Calculated properties

[DFT (r2SCAN)] cubic EuAl2 (Fd-3m): net magnetization = 0.00 μB/atom
[DFT (r2SCAN)] tetragonal YTi2Ir2 (I4/mmm): stiffness matrix element C11 = 189 GPa, stiffness matrix element C12 = 140 GPa, stiffness matrix element C13 = 130 GPa, stiffness matrix element C33 = 231 GPa, stiffness matrix element C44 = 31.8 GPa, stiffness matrix element C66 = 58.8 GPa
[DFT (r2SCAN)] monoclinic LiAgF4 (C2/c): electron effective mass along an axis tilted 21 degrees from [101] = 2.0 m_0, me*[010] = 7.7 m_0, electron effective mass along an axis tilted 23 degrees from [10−1] = 15 m_0
[r2SCAN+rVV10] Rb3CeBi3S8 (R-3m): electron DOS effective mass = 21 m_0, effective density of states for electrons at room temperature = 2.5e+21 cm⁻³, energy offset of the second conduction band from the first = 0.15 eV, hole effective mass mh* = 1.3 m_0, valence-band density-of-states effective mass = 3.7 m_0, NV (300 K) = 1.8e+20 cm⁻³
[r2SCAN+rVV10] C20H16F8I4O4 (P-1): electron band mass = 4.70 m_0
[DFT (r2SCAN)] tetragonal Li2PbCdO4 (I-42m): Pb 6s orbital occupancy per atom = 1.0, occupied Pb 6s band center relative to the valence band maximum = -6.30 eV, Pb 6p orbital occupancy per atom = 1.0, occupied Pb 6p band center relative to the valence band maximum = -2.57 eV, Cd 4d orbital occupancy per atom = 9.9, occupied Cd 4d band center relative to the valence band maximum = -6.03 eV
[DFT (r2SCAN)] AgGaOS (P21/c): EFG Vzz (O) = -8.99 ×10²¹ V/m², ηQ(O) = 0.27, magnitude of the O quadrupole coupling constant = 5.56 MHz, highest-frequency O NQR line = 1.65 MHz, EFG Vzz (S) = 8.78 ×10²¹ V/m², ηQ(S) = 0.68
[hybrid DFT (HSE06)] orthorhombic Cs2HgSe2 (Pbam): calculated band-gap energy = 2.85 eV [experiment: optical gap = 3.0 eV (at an unstated temperature, by diffuse reflectance, on a powder)]
[DFT (r2SCAN)] monoclinic CoCrS3 (P21/m): average QTAIM charge of Co = 0.80 e, average QTAIM charge of Cr = 1.36 e, average QTAIM charge of S = -0.72 e
[r2SCAN+U] triclinic AuV2O6 (P-1): B/G = 2.12, longitudinal wave speed cL = 3.62 km s⁻¹, transverse sound velocity = 1.95 km s⁻¹, average sound velocity = 2.17 km s⁻¹, Debye temp. = 271 K, theoretical minimum κL = 0.73 W/(m K)
[r2SCAN+rVV10] BaAl2Se4 (Cccm): stiffness matrix element C44 = 16.2 GPa, stiffness matrix element C55 = 16.7 GPa, stiffness matrix element C66 = 23.3 GPa
[r2SCAN+rVV10] tetragonal Cs2UTe4 (I4/mmm): band center ε_5s − EF of occupied Te states = -10.28 eV, Te 5p orbital occupancy per atom = 4.4, band center ε_5p − EF of occupied Te states = -1.72 eV
[DFT (r2SCAN)] RbCuCl3 (C2/c): B/G = 2.10, longitudinal wave speed cL = 2.80 km s⁻¹, transverse sound velocity = 1.51 km s⁻¹, average sound velocity = 1.69 km s⁻¹, Debye temp. = 170 K, theoretical minimum κL = 0.37 W/(m K)
[DFT (r2SCAN)] orthorhombic La3Ni2Ge7 (Cmmm): L* value = 79, a* (CIELAB colour) = 3, CIELAB b* = 3, colour coordinate C* (CIELAB) = 4
[DFT (r2SCAN)] cubic Ba2YbSbO6 (Fm-3m): EFG Vzz (Ba) = -0.098 ×10²¹ V/m², ηQ(Ba) = 0.00, magnitude of the Ba quadrupole coupling constant = 0.562 MHz, highest-frequency Ba NQR line = 0.281 MHz, EFG Vzz (Sb) = -0.087 ×10²¹ V/m², ηQ(Sb) = 0.00
[DFT (r2SCAN)] triclinic Y3Fe2Al4 (P-1): Fe–Al nearest-neighbor distance = 2.66 angstrom, Y–Fe nearest-neighbor distance = 3.11 angstrom, Y–Al nearest-neighbor distance = 3.12 angstrom